formula  space group  case  functional  remark  result  expt.
RuIr4  I4/m  (100) surface, 12.1 Å film  MGGAC  -  work function 5.04 eV  -
Zn2BeSTe2  P6_3mc  -  SOGGA  -  hole effective mass (harmonic mean over directions) 0.277 mₑ; modulus of rigidity (Hill average) 29.53 GPa; modulus of elasticity (Hill average) 76.37 GPa; elastic constant C11 101.6 GPa; elastic constant C12 40.65 GPa  -
Al9LaCa2  R-3m  Mg(Ca), substitution level 1/8  PBEsol  -  substitutional energy 1.03 eV  -
CsHSe  P2_1/m  (110) face, 10.8 Å thick  PBEsol  -  electron affinity 1.56 eV  -
Al8Fe4U  C2/m  In(Al) (12-fold site), substitution level 1/16  PBEsol  -  density of electronic states g(E) within roughly 0.4 eV on either side of the Fermi level 0.974 states/eV per atom; near-EF spin polarization 21.68 %; net magnetic moment of the simulation cell (spin only) 13.04 μ_B; largest local magnetic moment (spin contribution) 1.374 μ_B  -
Hf3Si  Pm-3m  (111) surface, 7.3 Å film  r²SCAN+SOC  -  work function 4.08 eV  -
zirconium trisulfide  P2_1/m  -  LDA  -  calculated widest DOS gap near the Fermi level EF 0.966 eV; calculated HOMO-LUMO gap 0.966 eV  band gap = 1.91 eV
LaHg2Tl  Fm-3m  neutral La-on-Hg antisite, 32-atom cell, from the pure elements  PET-OMat-S (machine-learned potential)  -  ΔEf 0.96 eV  -
RhSr2  Fm-3m  (111) face, 8.3 Å thick  HISS  -  work function 2.36 eV  -
KGeNO  Pca2_1  (100) face, 14.4 Å thick  HSE06  -  calculated band gap 3.73 eV  -
Mo4Nb3Ti  Pmmm  Hf(Nb) (site 1 of 2), 16.7% Hf-doped  vdW-DF-cx  doubtful  density of electronic states g(E) within roughly 0.4 eV on either side of the Fermi level 1.018 states/eV per atom  -
SnIn3Sr3Ge2H3  R3  -  PET-OMAD-S+D3(BJ) (machine-learned potential)  -  E_f -0.47 eV atom⁻¹  -
Cu2C2N2TeS  Pm  -  PBEsol  -  hole effective mass (harmonic mean over directions) 0.415 mₑ  -
As2SSe2  R-3m  two-dimensional crystal, layer number N = 1  HSEsol  -  calculated band gap 1.24 eV  bulk As2SSe2 (amorphous): optical gap = 1.62 eV (298 K, glass; edge at 15% transmission, 0.178 cm thick (absorption about 8 cm-1), optical transmission)
WMn2Al  Fm-3m  -  r²SCAN  -  density of electronic states g(E) within roughly 0.2 eV on either side of the Fermi level 1.192 states/eV per atom; mean carrier speed at the Fermi energy 2.185 10⁵ m/s; near-EF spin polarization -9.52 %; largest local magnetic moment (spin contribution) 2.407 μ_B  -
FeMn  P-6m2  (11-20) face, 7.3 Å thick  PET-OMat-S (machine-learned potential)  -  surface formation energy 2.85 J/m²  -
CuNiLaSi2  P4/nmm  (100) face, 6.1 Å thick  PBEsol  -  density of electronic states g(E) within roughly 0.2 eV on either side of the Fermi level 0.686 states/eV per atom  -
RuV3  Cmcm  (001) face, 4.2 Å thick  WC  -  density of electronic states g(E) within roughly 0.2 eV on either side of the Fermi level 1.495 states/eV per atom  -
orthorhombic copper germanate  Pmma  -  AM05  not the ground state; doubtful: the moment doesn't fit the electron count, so bands are partly filled on this k-mesh  largest local magnetic moment (spin contribution) 0.466 μ_B  -
Al2CuIr  Fm-3m  Zn(Al), substitution level 1/16  r²SCAN+SOC  -  substitutional energy 0.83 eV  -
Ni3AuZn2  P4/mmm  -  PET-OMat-S (machine-learned potential)  -  E_f -0.15 eV atom⁻¹  -
TaW3S2Se6  P-6m2  P substituting for Se (site 1 of 3), 1 in 18  HSE06+D3(BJ)  -  density of electronic states g(E) within roughly 0.4 eV on either side of the Fermi level 0.135 states/eV per atom  -
CuLaMgP2  P3m1  -  mBEEF  -  conduction-band effective mass 0.58 mₑ  -
Fe3Pt4Ni2  C2/m  (001) surface, 7.6 Å film  HSE06  -  density of electronic states g(E) within roughly 0.2 eV on either side of the Fermi level 0.287 states/eV per atom; near-EF spin polarization -19.06 %; largest local magnetic moment (spin contribution) 3.667 μ_B  -
TaSiP  P4/nmm  (100) face, 10.2 Å thick  PBEsol  -  calculated band gap 0.00 eV  -
Hf2Ti3Si4  P21/c  V substituting for Hf, 1 in 8  r²SCAN+SOC  -  density of electronic states g(E) within roughly 0.4 eV on either side of the Fermi level 0.532 states/eV per atom  -
MgHgSi2P4  I-4  -  mBJ  -  conduction-band effective mass 0.28 mₑ  -
Au4RhSc5  P4/mmm  -  r²SCAN  -  density of electronic states g(E) within roughly 0.4 eV on either side of the Fermi level 0.672 states/eV per atom  -
LaAu4AgGa2  R-3m  (11-20) surface, 11.1 Å film  r²SCAN  -  work function 4.04 eV  -
ordered SrS0.8Se0.2  C2/m  (100) face, 12.3 Å thick  r²SCAN  -  E_vac − E_VBM 3.53 eV  -
ordered Hg0.25Zn0.75S  Pm  Se(S) (site 3 of 4), substitution level 1/16  SOGGA11-X  -  calculated widest DOS gap near the Fermi level EF 4.067 eV; calculated HOMO-LUMO gap 4.067 eV  -
SnGaCu2La  P4/nmm  (100) face, 8.7 Å thick  HSE06  doubtful: it includes the strain energy of another functional's geometry  surface formation energy 1.22 J/m²  -